DFT results

Nb2Cd3Sb4 (P-43m, #215) / MACE-MPA-0 (machine-learned potential) / volume 30.1 Å³ per atom
LiInO2 (R-3m) / SCAN / volume 10.8 Å³ per atom
4H-SiC (P63mc), +1% uniaxial strain along [0001] / PBE+D3(BJ) / static permittivity 10.5 [observed: unstrained SiC (4H, P63mc): static permittivity = 9.7 (300 K)]
Ta5NbN3 (Cm, #8), +1% equibiaxial strain in (001) / DFT-r2SCAN / volume 13.5 Å³ per atom
TiTaSi4 (P21/m) / DFT-r2SCAN / calculated band gap 0.00 eV
W3NbS4Te4 (P3m1, #156), (0001)-plane biaxial strain: +2.4%, cell clamped out of plane / r²SCAN+D3(BJ) / calculated band gap 0.00 eV
wurtzite InN (P63mc) / PBE+D3(BJ) / elastic constant C44 45.94 GPa / Poisson's ratio (Hill average) 0.321 / Vickers hardness (empirical estimate) 7.877 GPa / longitudinal speed of sound in a polycrystal 5.394 km/s / transverse speed of sound in a polycrystal 2.772 km/s / elastic Debye temperature 368.7 K [observed: nanoindentation hardness = 8.8 GPa (295 K, nanoindentation on the basal faces), Debye temperature = 674 K (300 K); InN (P63mc): C44 = 55 GPa (film, grazing-incidence inelastic x-ray scattering)]
aluminum (Fm-3m, #225) / DFT-PBE / volume 16.4 Å³ per atom [observed: volume = 16.41 Å³/atom (diffraction)]
tetrataenite (NiFe), -1% equibiaxial strain in (001) / DFT-PBE / density of states within about 0.2 eV of the Fermi level 0.641 states/eV per atom / mean Fermi velocity 4.667 10⁵ m/s / spin polarisation near the Fermi level -37.69 % / largest spin moment on one atom 2.608 μB / energy relative to the unstrained cell 1.968 meV/atom / mean in-plane stress, positive in tension -2.788 GPa [observed: unstrained Fe0.5Ni0.5 (alloy, Fm-3m): ordered moment = 2.54 μB (single crystal, for Fe, 300 K, disordered, neutron scattering)]
GaAl3N4 (Cc, #9) / PET-MAD-S 1.6 (machine-learned potential) / energy of formation -1.41 eV per atom
MgAg5Cd4 (P4/mmm, #123), -1% equibiaxial strain in (110) / DFT-r2SCAN / density of states within about 0.2 eV of the Fermi level 0.240 states/eV per atom / energy relative to the unstrained cell 2.155 meV/atom / mean in-plane stress, positive in tension -1.741 GPa
AgTlI2 (I4/mcm), +1% biaxial strain in the (001) plane / DFT-PBEsol (remark: without LO-TO splitting) / top optical phonon 136 cm⁻¹
Hf2Zr3O10 (I4/mmm, #139), +1.2% equibiaxial strain in (001) / DFT-PBEsol / lattice constant a 3.612 Å / lattice constant c 25.13 Å / density 8.007 g/cm³ / mean distance to the nearest neighbour 2.197 Å / shortest distance from Zr to its first shell of neighbours 2.204 Å / longest distance from Zr to its first shell of neighbours 2.206 Å
AlGaAsP (Pmm2, #25), (010)-plane biaxial strain: +2.4%, cell clamped out of plane / DFT-r2SCAN / hole mass (harmonic mean over directions) 0.235 m_e / energy relative to the unstrained cell 14.88 meV/atom / mean in-plane stress, positive in tension 4.367 GPa
V2W3N5 (P-6m2, #187), under uniaxial strain of -1.2% in the [0001] direction / vdW-DF-cx / calculated band gap 0.00 eV
ScGa2AlO6 (R3) / HSE03 / calculated smallest direct gap 5.282 eV
LaNiZn2 (Cmmm, #65), under uniaxial strain of +1.2% in the [010] direction / DFT-PBEsol / lattice constant a 4.121 Å / lattice constant b 18.41 Å / lattice constant c 3.959 Å / density 7.262 g/cm³ / mean distance to the nearest neighbour 2.612 Å / shortest distance from La to its first shell of neighbours 3.083 Å
iron antimonate (Cmmm, #65), under uniaxial strain of +2.4% in the [010] direction / MACE-MPA-0 (machine-learned potential) / volume 11.8 Å³ per atom
SrVFeO4 (Cm, #8) / DFT-r2SCAN / net moment 0.00 μB per atom
GaBAs2 (P-6m2), on the lattice of GaBP2 / DFT (LDA) / calculated band gap 0.45 eV
Mn2SSe (P3m1, #156) / DFT-HSE06 (remark: not the ground state) / largest spin moment on one atom 4.537 μB
B4Ge (R-3m, #166) / r²SCAN+SOC / volume 9.7 Å³ per atom
Si3C (R3m, #160), under uniaxial strain of -2% in the [0001] direction / GFN1-xTB (tight binding) (remark: doubtful: it relaxed to a cell whose proportions differ from the given one's by over 8%; without LO-TO splitting) / top optical phonon 664 cm⁻¹
MgMnOSe (Pm, #6) / DFT-PBE / largest spin moment on one atom 4.096 μB
HfZrCl6 (P312, #149), at 6 gigapascals / PBE+D3(BJ) / lattice constant a 5.828 Å / lattice constant c 5.581 Å / density 4.880 g/cm³ / mean distance to the nearest neighbour 2.470 Å / shortest distance from Cl to its first shell of neighbours 2.466 Å / longest distance from Cl to its first shell of neighbours 2.500 Å
rubidium bromide (Pm-3m, #221), shear strain of +6.75% between the [001] and [110] directions / HSE06@PBE / calculated smallest direct gap 5.810 eV [observed: unstrained RbBr (Fm-3m): optical gap = 6.6 eV (lowest absorption peak)]
ScMoGa2 (Pmm2, #25), (001)-plane biaxial strain: +2%, cell clamped out of plane / DFT-PBEsol / density of states within about 0.2 eV of the Fermi level 0.716 states/eV per atom / mean Fermi velocity 3.070 10⁵ m/s / energy relative to the unstrained cell 11.52 meV/atom / mean in-plane stress, positive in tension 5.406 GPa
PbSiN2 (P3m1) / WC / calculated band gap 0.76 eV
YGa2N3 (Cmcm, #63) / MACE-MPA-0 (machine-learned potential) / lowest optical phonon at the zone centre (negative if imaginary) -282.7 cm⁻¹
Sc2GaAl2N5 (C2/m, #12) / PET-MAD-S 1.6+D3(BJ) (machine-learned potential) / energy of formation -1.55 eV per atom
CoPdNi2 (R3m, #160) / DFT-PBE / density of states within about 0.2 eV of the Fermi level 1.342 states/eV per atom / mean Fermi velocity 2.745 10⁵ m/s / spin polarisation near the Fermi level -73.18 % / largest spin moment on one atom 1.833 μB / Drude plasma energy (mean over directions) 6.036 eV / Drude plasma energy (in the basal plane) 6.321 eV
Ag2SnBr6 (Fm-3m, #225) / DFT-PBE / energy of formation -0.38 eV per atom